Computed values

Cs2MoF5 (P4/mmm) by r²SCAN+SOC (remark: not the ground state) → maximum local spin moment 2.553 Bohr magnetons, maximum absolute local orbital moment 0.058 Bohr magnetons
Ba2LaRuO6 (P-1), +1% biaxial strain in the (100) plane by vdW-DF-C09 (remark: not the ground state) → maximum local spin moment 1.866 Bohr magnetons; vs measured: unstrained Ba2LaRuO6 (P-1): ordered moment 1.96 μB (powder, for Ru, neutron diffraction)
Ru3NbN4 (Pm-3m) by LDA (remark: doubtful) → maximum local spin moment 0.000 Bohr magnetons
Sc3VO4Cl4 (Fmm2, no. 42) by rev-vdW-DF2+U → maximum local spin moment 1.900 Bohr magnetons
Cs2KMoBrF5 (I4mm, no. 107) by PBEsol+SOC → maximum local spin moment 2.485 Bohr magnetons, maximum absolute local orbital moment 0.078 Bohr magnetons
Mn2CoAl (F-43m, no. 216), uniaxially strained by -1% along [001] by mBJ → maximum local spin moment 3.318 Bohr magnetons
SrPbFeNbO6 (F-43m, no. 216) by HSE06 (remark: not the ground state; doubtful: two programs disagree under PBEsol) → maximum local spin moment 4.190 Bohr magnetons, mixing enthalpy with respect to Fm-3m Sr2FeNbO6 and Fm-3m Pb2FeNbO6 -0.639 meV per atom
Mg3Mn3Se4Te2 (P3m1, no. 156) by r²SCAN+rVV10 (remark: not the ground state) → maximum local spin moment 4.529 Bohr magnetons
Cu2CoCrO4 (C2/m), +2.4% biaxial strain in the (001) plane by HSE06 → maximum local spin moment 2.851 Bohr magnetons
VS2 (Pa-3), on the lattice of MnS2 by r2SCAN → maximum local spin moment 2.265 Bohr magnetons
SmSb2O4Br (P4/mmm, no. 123) by HISS → maximum local spin moment 4.948 Bohr magnetons
Ce3CrN (Pm-3m, no. 221), lattice parameters set to Ce3AlN values by PBEsol (remark: doubtful) → maximum local spin moment 3.639 Bohr magnetons
CaTiF5 (C2/c, no. 15) by HSE06 → maximum local spin moment 0.763 Bohr magnetons
SrCuCl4 (I4/mcm) by PBEsol (remark: not the ground state) → maximum local spin moment 0.499 Bohr magnetons
Ni2SiO4 (Fd-3m) by AM05 → maximum local spin moment 1.540 Bohr magnetons; vs measured: Ni2SiO4 (Pnma): ordered moment 2.08 μB (for Ni, the larger of two sites' moments, at 2 K, by neutron diffraction, on a powder)
CoPt7Ge2 (Cm, no. 8) by PBEsol+SOC → maximum local spin moment 1.777 Bohr magnetons, maximum absolute local orbital moment 0.082 Bohr magnetons
Gd3ScN (Pm-3m, no. 221) by sX-LDA → maximum local spin moment 7.251 Bohr magnetons
TiFeNiAl (F-43m, no. 216) by HSE03 (remark: doubtful) → maximum local spin moment 1.644 Bohr magnetons
PbRuTeO6 (P312, no. 149), -2% (0001) biaxial strain by PBEsol → maximum local spin moment 1.169 Bohr magnetons, strain energy 9.459 meV per atom, average in-plane stress (tensile positive) -5.358 GPa
ordered MnS0.5Te0.5 (Pmn2_1, no. 31), at p = 1.5 GPa by PBEsol+SOC → maximum local spin moment 4.312 Bohr magnetons, maximum absolute local orbital moment 0.025 Bohr magnetons
Cu2NiSnO4 (P2/m) by HSE06 → maximum local spin moment 1.740 Bohr magnetons
CaRuO4 (I4_1/a, no. 88), -1% (001) biaxial strain by vdW-DF-cx → maximum local spin moment 0.932 Bohr magnetons
Lu3MoO6 (R-3, no. 148) by HSE06 → maximum local spin moment 2.503 Bohr magnetons
KGdTe2 (R-3m, no. 166), uniaxially strained by -0.8% along [0001] by r2SCAN → maximum local spin moment 7.058 Bohr magnetons, strain energy 0.268 meV per atom, uniaxial tensile stress (negative in compression) -0.295 GPa